Simulation summary

A (001) slab of dicalcium cuprate (~12 Å thick, outermost Ca replaced by Sr) was studied in PBEsol, where its computed bandgap energy equals 0.00 eV.
lithium tetrathiophosphate (I-42m) was studied in PBE0@PBE, where its computed bandgap energy equals 4.76 eV.
GaAlN2(11-20) (P3m1) (7.9 Å thick film) was studied in r²SCAN+D3(BJ), where its computed bandgap energy equals 2.52 eV.
A 2D sheet of orthorhombic germanium(II) selenide (2-layer) was studied in HSE06@PBE, where its computed bandgap energy equals 1.48 eV. Experimentally, GeSe (Pnma) has a band gap of 1.26 eV (nanostructure, 4 layers, diffuse reflectance).
Within PBE, GdAgS2(11-20) (R3m) (8.8 Å thick film) is found to have a computed bandgap energy of 0.90 eV.
Within LDA, Li4Al3GaC4 (P-43m) is found to have a computed bandgap energy of 1.03 eV.
Within BLYP, Nb5VN6 (P-6) is found to have a computed bandgap energy of 0.00 eV.
Within PBEsol, CsCl-type TaMo(110) (9.0 Å thick film) is found to have a computed bandgap energy of 0.00 eV.
The (111) surface of L12 Ni3Fe (Pm-3m) (4.1 Å film) was studied in vdW-DF-cx, where its computed bandgap energy equals 0.00 eV.
Within PBE, W2Mo(010) (Fmmm) (8.9 Å thick film) is found to have a computed bandgap energy of 0.00 eV.
Within HSE06@PBE, Al4BP5 (Cm) is found to have a computed bandgap energy of 1.94 eV.
SiSn(110) (F-43m) (H-terminated 8.6 Å slab) was studied in PBEsol, where its computed bandgap energy equals 1.10 eV.
ScGe2NbO8 (I-4) was studied in PBE, where its computed bandgap energy equals 2.98 eV.
Within GW (G0W0 from PBE), AlBP2 (P-4m2) is found to have a computed bandgap energy of 1.30 eV.
A (001) slab of MgZnO2 (slab thickness ca. 9 Å, Miller indices {100} in the underlying cubic lattice, Sn substitution at the outermost Zn positions) was studied in vdW-DF2, where its computed bandgap energy equals 1.89 eV.
Ni2GaBi(010) (Pmc2_1) (18.0 Å thick film) was studied in PBEsol, where its computed bandgap energy equals 0.00 eV.